1. AlNb2Mo [P4/mmm, no. 123]: HSE06 density of states N(E) averaged over approximately E_F ± 0.2 eV 0.489 states/eV per atom, average Fermi velocity 4.535 10⁵ m/s
2. C6F8O4 [P-1, no. 2], at a pressure of 3 GPa: r²SCAN+D3(BJ) calculated E_g (direct) 3.461 eV
3. ordered Ti0.5Zr0.5O2 [C2/m, no. 12], under uniaxial strain of +3% in the [001] direction: RS-DDH calculated bandgap 5.00 eV; vs measured: unstrained Ti0.5Zr0.5O2 (alloy, Pbcn): band gap = 3.65 eV (diffuse reflectance at room temperature)
4. BaBi2 [P21/m]: MACE-MPA-0 (machine-learned potential) G_VRH 15.79 GPa, E_Hill 40.46 GPa, Poisson's ratio from the Hill-averaged bulk and shear moduli 0.281, aggregate compressional wave velocity V_P 2.553 km/s, aggregate shear-wave velocity V_S 1.409 km/s, Debye temperature derived from elastic moduli 138.3 K
5. ZnInPTe [R3m]: HSE06 calculated bandgap 1.29 eV
6. FePt3Co8 [P2/m]: r2SCAN density of states N(E) averaged over approximately E_F ± 0.4 eV 0.794 states/eV per atom, near-E_F spin polarization -67.37 %, maximum local spin moment 3.070 Bohr magnetons
7. La2Ru3CoIn4 [P-4m2]: optB88-vdW density of states N(E) averaged over approximately E_F ± 0.2 eV 0.717 states/eV per atom
8. La2ZnSi [P4/mmm, no. 123]: HSE06 average Fermi velocity 4.129 10⁵ m/s
9. C6H8N10O10 [P-1, no. 2]: MS0 calculated bandgap 2.72 eV
10. Ta4CoNi [Cccm, no. 66]: HSE06 calculated bandgap 0.00 eV
11. Ga2Se2Te [I41md], +1% biaxial strain in the (100) plane, other dimensions held: DD-PBE0 calculated bandgap 2.53 eV
12. La2Sc6SbAs7 [Imm2, no. 44]: SevenNet-l3i5 (machine-learned potential) G_VRH 33.91 GPa, E_Hill 87.85 GPa, Poisson's ratio from the Hill-averaged bulk and shear moduli 0.295, aggregate compressional wave velocity V_P 4.700 km/s, aggregate shear-wave velocity V_S 2.533 km/s, Debye temperature derived from elastic moduli 294.2 K